First-principles data

Te in Pm-3m, P = 1 GPa | GGA-PBEsol | DOS within ~0.2 eV of EF: 0.538 states/eV per atom | mean Fermi velocity ⟨vF⟩: 16.27 10⁵ m/s
Co2Ni2SiGe3 in Pm | PET-OMat-S (machine-learned potential) | lowest optical-branch frequency at the BZ center (negative for an imaginary mode): 105.3 cm-1
Ru5Mo3 intermetallic in R32 | PET-OMat-S (machine-learned potential) | bulk modulus: 264 GPa
FeAsI in Pmn21 | PBEsol+U | directionally averaged hole effective mass (harmonic mean): 0.461 mₑ | Hill-averaged shear modulus GH: 65.09 GPa | VRH Young's modulus: 155.4 GPa | polycrystalline Poisson's ratio ν (Hill average): 0.194 | longitudinal wave velocity of the polycrystalline aggregate: 4.777 km/s
ordered W0.5Mo0.5O3, 2D slab, uniaxial ε = -1.2% along the shortest lattice translation | HSE06@PBE (remark: doubtful) | ionization potential (IP): 9.33 eV
K4ZnHgCl8 in Pm | SevenNet-l3i5 (machine-learned potential) | lowest optical-branch frequency at the BZ center (negative for an imaginary mode): -34.32 cm-1
ZrSi3O8 in P-4m2 | r²SCAN (remark: doubtful) | directionally averaged hole effective mass (harmonic mean): 1.882 mₑ
InGaSe3 (indium gallium selenide) in I4/mcm | MACE-MPA-0 (machine-learned potential) (remark: doubtful: it relaxed to a cell whose proportions differ from the given one's by over 8%; without LO-TO splitting) | highest optical phonon frequency at Γ: 199 cm-1
ordered Na0.5Li1.5CO3 in C2/m | GGA-PBE | cell length a: 9.677 Å | b lattice parameter: 4.892 Å | c-axis lattice parameter: 5.850 Å | theoretical density: 1.965 g cm⁻³ | mean nearest-neighbour distance: 1.557 Å | angle β between the conventional lattice vectors a and c: 91.25 °
AuAlSTe in R3m | r2SCAN+rVV10 | calculated VBM–CBM gap: 0.00 eV
LiNbO3 (lithium niobium oxide) in Amm2 | MACE-MPA-0 (machine-learned potential) | V/N: 13.1 A^3/atom [measured: LiNbO3 (R3c): volume 10.61 Å³/atom (293 K, diffraction)]
GaAl5Sb3As3 in Pm, +0.5% [001] uniaxial strain | PET-MAD-S 1.6+D3(BJ) (machine-learned potential) | energy relative to the unstrained structure: 0.207 meV/atom | uniaxial normal stress (compression negative): 0.524 GPa
Ge2Si3C3Sn2 in R3m, -1% (0001) biaxial strain | GGA-PBEsol | out-of-plane strain normal to (0001): 0.483 %
ScNbCo2Sn2 intermetallic in R3m | DFT-LDA | V/N: 17.4 A^3/atom
ordered In0.25Sc0.25Al0.5N in P3m1 | rVV10 | calculated VBM–CBM gap: 1.51 eV
PdNiGe2 (palladium nickel germanide) in Pmc21 | SevenNet-l3i5 (machine-learned potential) | V/N: 15.1 A^3/atom
Ga4N2PAs in I-42m, +3% biaxial strain in the (110) plane | r²SCAN | energy relative to the unstrained structure: 21.44 meV/atom | mean in-plane stress (negative in compression): 6.851 GPa
InGa3N2As2 in Amm2 | PBE+D3(BJ) | V/N: 18.0 A^3/atom
In4GeTe7 in P-3m1 | vdW-DF-cx | DOS within ~0.4 eV of EF: 0.401 states/eV per atom
MnFeCo6 intermetallic in P4/mmm | PET-OMat-S (machine-learned potential) (remark: without LO-TO splitting) | highest optical phonon frequency at Γ: 276 cm-1
SnWO5 (tin tungsten oxide) in Amm2, +2% (010) biaxial strain | MACE-MPA-0 (machine-learned potential) | energy relative to the unstrained structure: 12.92 meV/atom | mean in-plane stress (negative in compression): 6.776 GPa
Sn2Ge2SeTe3 in Cm, -1.5% uniaxial strain along [001] | GGA-PBE | energy relative to the unstrained structure: 0.720 meV/atom | uniaxial normal stress (compression negative): -0.484 GPa
NbSiC2 in P3m1 | PET-OMat-S (machine-learned potential) | lowest optical-branch frequency at the BZ center (negative for an imaginary mode): 138.3 cm-1
ReTe2 (rhenium telluride) in P-3m1 | revPBE | net spin moment: 0.36 μB/atom
Al4C2Ge in R3m, at 12 GPa | DFT-LDA | DOS within ~0.2 eV of EF: 0.364 states/eV per atom
wurtzite AlP in P63mc, -1.2% biaxial strain in the (11-20) plane | r²SCAN | cell length a: 3.835 Å | c-axis lattice parameter: 6.272 Å | theoretical density: 2.386 g cm⁻³ | mean nearest-neighbour distance: 2.351 Å | shortest P–neighbor distance in the first coordination shell: 2.351 Å | longest P–neighbour distance in the first coordination sphere: 2.360 Å [measured: unstrained AlP (F-43m): density 2.38 g/cm³ (298 K)]
AlBAs2 in P-6m2 | PET-MAD-S 1.6+D3(BJ) (machine-learned potential) (remark: doubtful: it relaxed to a cell whose proportions differ from the given one's by over 8%) | V/N: 23.0 A^3/atom
In2GaP3 (indium gallium phosphide) in Imm2, -2.4% strain along the [001] axis, no transverse cell relaxation | GGA-PBEsol | energy relative to the unstrained structure: 4.708 meV/atom | uniaxial normal stress (compression negative): -2.618 GPa
ordered Hf0.25Zr0.5Ti0.25N in Pmm2 | r²SCAN | V/N: 11.3 A^3/atom
LaGaGe (lanthanum gallium germanide) in I41md | SevenNet-l3i5 (machine-learned potential) | V/N: 23.6 A^3/atom
Mg2FeIr5C2 (magnesium iron iridium carbide) in P4/mbm | GGA-PBE | maximum local spin moment: 2.840 μ_B
SnSi3 in P-4m2, +3.6% shear strain between [100] and [001] | GFN1-xTB (tight binding) | energy relative to the unstrained structure: 3.774 meV/atom | shear component of the stress tensor: 1.394 GPa